How well do first-principles methods describe monoclinic BiCrO3?

Density. Calculations give 8.62 g/cm³ with r²SCAN+U, 8.77 g/cm³ with r²SCAN+rVV10, 8.66 g/cm³ with DFT-r2SCAN and 8.49 g/cm³ with DFT-PBE. Measurements give 8.715 g/cm³ (perovskite, from unit-cell volume).

Band gap. Calculations give 2.01 eV with r²SCAN+U, 1.52 eV with r²SCAN+rVV10, 2.88 eV with DFT-HSE06, 1.64 eV with DFT-r2SCAN and 0.70 eV with DFT-PBE. Measurements give 1.4 eV (monoclinic distorted perovskite, powder, soft X-ray emission and absorption) and 2.7 eV (approximate value).

Curie-Weiss temperature. Calculations give -96 K with r²SCAN+U. Measurements give -351 K (C2/c, fit 250-400 K, Curie-Weiss fit).

Volume. Calculations give 11.85 Å³/atom with DFT-r2SCAN, 11.7 Å³/atom with r²SCAN+rVV10, 11.91 Å³/atom with r²SCAN+U and 12.08 Å³/atom with DFT-PBE. Experiment gives 11.79 Å³/atom (130 K, diffraction).

Net moment. Calculations give 0 μB/atom with DFT-PBE, 0 μB/atom with r²SCAN+rVV10, 0 μB/atom with r²SCAN+U and 0 μB/atom with DFT-r2SCAN. Measurements give 0.01 μB (saturation moment per atom, in a saturating field, approximate weak net moment of antiferromagnet, below 120 K).

Néel temperature. Calculations give 67 K with r²SCAN+U. Experiment gives 110 K (monoclinic).